First-principles data

At the GW (G₀W₀@PBE) level, WMoS2Se2 in Cm shows a calculated band-gap energy of 1.17 eV. Measurements on WMoS2Se2 (alloy, P63/mmc) find an optical gap of 1.74 eV (nanostructure, UV-Vis absorbance).

According to PBEsol, trigonal scandium indium gallium oxide (ScInGa2O6) in P3m1, trigonal (at 2 GPa) has a lowest zone-center optical phonon frequency (negative if imaginary) of 78.69 cm^-1, a relative permittivity ε_r (electronic contribution, averaged over directions) of 4.622, a static refractive index n(0) averaged over directions of 2.150 and a birefringence (n_e − n_o) of -0.029.

At the BLYP level, tetragonal Zn2PCl in P-4m2, tetragonal (remark: without LO-TO splitting) shows a highest-frequency Γ mode without LO–TO splitting of 338 cm^-1.

At the rev-vdW-DF2 level, orthorhombic SnCdSeTe in Pmn2_1, orthorhombic (keeping the SnGeSeTe lattice) shows a DOS within ~0.2 eV of E_F of 0.265 states/eV per atom.

According to PET-OMat-S (machine-learned potential), Au4InAgSn6 in P3m1 has a VRH shear modulus G of 10.29 GPa, a Hill Young's modulus E_H of 29.15 GPa, a stiffness matrix element C11 of 68.64 GPa, a stiffness matrix element C12 of 56.64 GPa, a stiffness matrix element C13 of 48.21 GPa and a stiffness matrix element C33 of 81.78 GPa.

At the PBEsol level, rhombohedral Ca2F3Cl in R3m, rhombohedral shows a lowest zone-center optical phonon frequency (negative if imaginary) of 96.49 cm^-1, a relative permittivity ε_r (electronic contribution, averaged over directions) of 2.538, a static refractive index n(0) averaged over directions of 1.593 and a birefringence (n_e − n_o) of -0.016.

According to LDA, cubic chromium aluminum nitride (Cr3AlN) in Pm-3m, cubic has a lowest zone-center optical phonon frequency (negative if imaginary) of 147.6 cm^-1.

At the PBE level, trigonal intermetallic Mn3Co2Ni in P-3m1, trigonal shows a net magnetization of 2.19 μ_B/atom.

At the MS2 level, orthorhombic zirconium tantalum germanide (ZrTaGe2) in Pmm2, orthorhombic (at 5 GPa) shows a volume of 17.1 Å³/atom.

At the WC level, rhombohedral ordered Sc0.5In0.5N in R-3m, rhombohedral (remark: without LO-TO splitting) shows a highest-frequency Γ mode without LO–TO splitting of 576 cm^-1.

According to PBEsol, monoclinic SnSi3C2Ge2 in Cm, monoclinic (+1% [001] uniaxial strain) has a unit-cell parameter a of 11.88 angstrom, a cell length b of 3.563 angstrom, a cell parameter along the c axis of 6.376 angstrom, a theoretical density of 4.633 g/cm3, a mean distance to the closest neighbouring atom of 2.070 angstrom and a shortest bond length from C to its first coordination sphere of 1.876 angstrom.

According to PBE, ZrSiC2 in R3m (+3% biaxial strain in the (0001) plane) (remark: without LO-TO splitting) has a highest-frequency Γ mode without LO–TO splitting of 734 cm^-1.

According to PBE+D3(BJ), rhombohedral ordered InSe0.75S0.25 in R3m, rhombohedral ((0001) biaxial strain, ε = -1.6%) has a unit-cell parameter a of 3.959 angstrom, a cell parameter along the c axis of 49.55 angstrom, a theoretical density of 5.395 g/cm3, a mean distance to the closest neighbouring atom of 2.620 angstrom, a shortest bond length from S to its first coordination sphere of 2.554 angstrom and a maximum distance from S to its first-shell neighbors of 2.554 angstrom.

According to PBEsol, AlBN2 in R3m has a calculated lowest direct bandgap of 3.849 eV.

At the PBE+D3(BJ) level, trigonal W3MoS3Se5 in P3m1, trigonal ((0001) biaxial strain, ε = -2.4%) shows a unit-cell parameter a of 3.152 angstrom, a cell parameter along the c axis of 25.30 angstrom, a theoretical density of 8.684 g/cm3, a mean distance to the closest neighbouring atom of 2.457 angstrom, a shortest bond length from S to its first coordination sphere of 2.400 angstrom and a maximum distance from S to its first-shell neighbors of 2.401 angstrom.

According to LDA, tetragonal ordered In0.5Al0.5Sb in P-4m2, tetragonal (+4.5% shear, axes [001] and [110]) (remark: doubtful) has an electron effective mass m* of 0.04 mₑ.

According to PBEsol, tetragonal rhodium(IV) oxide in P4_2/mnm, tetragonal (+1.5% [110] uniaxial strain) has a DOS within ~0.2 eV of E_F of 0.607 states/eV per atom, an elastic strain energy of 2.761 meV per atom and a uniaxial stress σ (positive in tension) of 6.012 GPa.

According to MACE-MPA-0 (machine-learned potential), rhombohedral magnesium tin arsenide (MgSnAs2) in R3m, rhombohedral (+3% [0001] uniaxial strain) has an elastic strain energy of 3.575 meV per atom and a uniaxial stress σ (positive in tension) of 1.342 GPa.

According to r2SCAN, tetragonal hafnium zirconium titanium oxide (HfZrTi2O8) in P-4m2, tetragonal (remark: doubtful: it includes the strain energy of another functional's geometry) has an E_form of -3.48 eV atom⁻¹.

At the PBE level, a sheet of VSnS2Se2 shows a unit-cell parameter a of 3.478 angstrom, a cell length b of 6.499 angstrom, a mean distance to the closest neighbouring atom of 2.487 angstrom and a vertical height h between the lowest and highest atoms of 3.254 angstrom.

At the PBEsol level, orthorhombic strontium bismuth niobium oxide (Sr2BiNbO6) in Pmm2, orthorhombic (at 4 GPa) (remark: doubtful) shows a reciprocal of the direction-averaged inverse hole effective mass of 1.212 mₑ.

At the PBE level, Bi4Ti3O12 in I4/mmm (started as Fmmm) shows a volume of 12.9 Å³/atom. As measured, Bi4Ti3O12 (Fmmm) has a volume of 12.97 Å³/atom (diffraction).

At the r2SCAN level, SnSi4CGe4 in R3m shows a unit-cell parameter a of 3.850 angstrom, a cell parameter along the c axis of 47.63 angstrom, a theoretical density of 4.348 g/cm3 and a mean distance to the closest neighbouring atom of 2.282 angstrom.

At the GFN1-xTB (tight binding) level, hcp metallic silver in P6_3/mmc, hexagonal shows a structural energy difference ΔE relative to the fcc phase of 0.45 meV per atom.

At the PBE+U level, Li4MnTe3O12 in P2 shows an E_form of -1.84 eV atom⁻¹.

At the PBE level, hexagonal intermetallic HfAl in P-6m2, hexagonal (keeping the TiAl lattice) shows a lowest zone-center optical phonon frequency (negative if imaginary) of 178.7 cm^-1.

At the PBEsol level, cubic ordered CdTe0.75Se0.25 in P-43m, cubic (+3.6% shear, axes [001] and [110]) shows an electron effective mass m* of 0.05 mₑ.

At the r2SCAN level, tetragonal RuPb2SbO6 in P4/mmm, tetragonal (at 4 GPa) shows a volume of 12.7 Å³/atom.

At the r2SCAN+rVV10 level, BaHfTi2O7 in Imma (at 12 GPa) (remark: doubtful: the result may have an error that comes from the set-up or the analysis) shows an electron effective mass m* of 0.94 mₑ.

At the r2SCAN level, cubic cesium thallium trichloride in Fm-3m, cubic shows a reciprocal of the direction-averaged inverse hole effective mass of 0.610 mₑ.

At the PBEsol level, rhombohedral intermetallic RhCo in R-3m, rhombohedral shows a DOS within ~0.4 eV of E_F of 1.430 states/eV per atom, a spin polarization near the Fermi level of -26.40 % and a highest spin moment of any atom of 1.898 μ_B.

At the vdW-DF-cx level, Hf5SnN6 in C2/m shows a DOS within ~0.4 eV of E_F of 0.278 states/eV per atom.